## cesium selenide CsSe [P-6m2]
PBEsol results
volume: 41.4 Å^3/atom

## AgBiSF2 [Cmcm]
LDA results
volume: 18.3 Å^3/atom

## TiV2Rh9 [P-3m1]
GAM results
volume: 14.1 Å^3/atom

## Nb11Cu intermetallic [Immm]
r²SCAN results
volume: 17.5 Å^3/atom

## K5PS [P4/mmm]
PET-OMat-S (machine-learned potential) results
volume: 33.2 Å^3/atom

## InAuNiSn intermetallic [P3m1], biaxially strained by +1.5% in the (11-20) plane
PET-OMat-S (machine-learned potential) results
volume: 20.4 Å^3/atom

## yttrium aluminum fluoride YAlF6 [Fm-3m]
mBEEF results
volume: 15.7 Å^3/atom

## TaCu2 intermetallic [I4/mmm]
PBEsol results
volume: 13.5 Å^3/atom

## calcium niobium oxide CaNb2O6 [C2/m]
PET-OMat-S+D3(BJ) (machine-learned potential) results
volume: 14.0 Å^3/atom
observed: CaNb2O6 (Pbcn): volume 12.41 Å³/atom (diffraction)

## scandium lanthanum gallium oxide Sc4La3GaO12 [P-1]
MACE-MPA-0 (machine-learned potential) results
volume: 14.0 Å^3/atom

## indium gallium aluminum phosphide InGaAl2P4 [Cm], biaxially strained by -4.5% in the (001) plane
GFN1-xTB (tight binding) results
volume: 21.6 Å^3/atom

## Cu4Cd2SiGeS8 [Pm]
r²SCAN results
volume: 19.4 Å^3/atom

## Hf4PtZn intermetallic [Cmmm]
HSE06 results
volume: 19.7 Å^3/atom

## InGaPSb [Pmm2], biaxially strained by +3% in the (100) plane
PBEsol results
volume: 27.9 Å^3/atom

## Rh2SnPb3 intermetallic [Pn-3m]
PBEsol results
volume: 23.0 Å^3/atom

## La2Fe2AlSiC [Cm]
OFR2 results
volume: 17.9 Å^3/atom

## CrAu8 [I4/mmm]
PBEsol results
volume: 16.8 Å^3/atom

## Ga5As3Se3 [Pmm2]
PBEsol results
volume: 23.7 Å^3/atom

## YAuCu [I4mm]
PET-OMAD-S (machine-learned potential) results
volume: 18.7 Å^3/atom

## In3Al3Sb2As4 [P3m1], -3% biaxial strain in the (11-20) plane
r²SCAN results
volume: 26.7 Å^3/atom

## Nb3W2Mo intermetallic [Amm2]
r²SCAN results
volume: 16.7 Å^3/atom

## HgAlSeI [P3m1]
HSE06 results
volume: 35.2 Å^3/atom

## actinium indium fluoride AcInF6 [R-3m], at 8 GPa
r2SCAN+D3(BJ)-ATM+SOC results
volume: 13.1 Å^3/atom

## Cu3AgIn [Cm]
LDA results
volume: 14.0 Å^3/atom